Task: estimate the rev-vdW-DF2 result for SnGe<sub>4</sub>STe<sub>4</sub> (R3m) (-0.75% biaxial strain in the (11-20) plane).
Answer: ΔE vs. the undeformed cell 0.884 meV/atom and half-trace of the in-plane stress tensor (compression negative) -0.636 GPa

Task: estimate the r2SCAN result for Na<sub>3</sub>MnO<sub>3</sub> (P2<sub>1</sub>/c).
Answer: largest local spin magnetic moment μ<sub>spin</sub> 3.560 μ_B

Task: estimate the revTPSS result for Ta<sub>2</sub>GeSn (P3m1).
Answer: density of states within about 0.2 eV of the Fermi energy 1.317 states/eV per atom and Fermi-surface average of v<sub>F</sub> 3.193 10⁵ m/s

Task: estimate the SCAN result for MgSc<sub>2</sub>Ga<sub>2</sub> (P4/mbm).
Answer: average volume per atom 20 A^3/atom
In experiments on it, the volume is 20.07 Å³/atom (293 K, diffraction).

Q: What does PBE give for Cu<sub>2</sub>GaAlTe<sub>4</sub> (I-4)?
A: The formation energy per atom is -0.3 eV per atom.

Task: estimate the PET-OMat-S (machine-learned potential) result for ZrTi<sub>6</sub>PtSi<sub>8</sub> (Pm).
Answer: frequency of the lowest Γ-point optical mode (negative values denote imaginary frequencies) 49.50 cm⁻¹

Task: estimate the PET-MAD-S 1.6 (machine-learned potential) result for LuHg (Pm-3m) (on the lattice of LuAu).
Answer: Voigt–Reuss–Hill shear modulus 35.58 GPa, E<sub>Hill</sub> 96.91 GPa, second-order elastic constant C<sub>11</sub> 136.7 GPa, second-order elastic constant C<sub>12</sub> 107.3 GPa, second-order elastic constant C<sub>44</sub> 63.28 GPa and Voigt-Reuss-Hill Poisson ratio ν<sub>VRH</sub> 0.362

Task: estimate the PBE result for In<sub>2</sub>GaAs<sub>2</sub>Sb (Imm2) (+0.75% biaxial strain in the (001) plane).
Answer: ΔE vs. the undeformed cell 0.697 meV/atom and half-trace of the in-plane stress tensor (compression negative) 0.518 GPa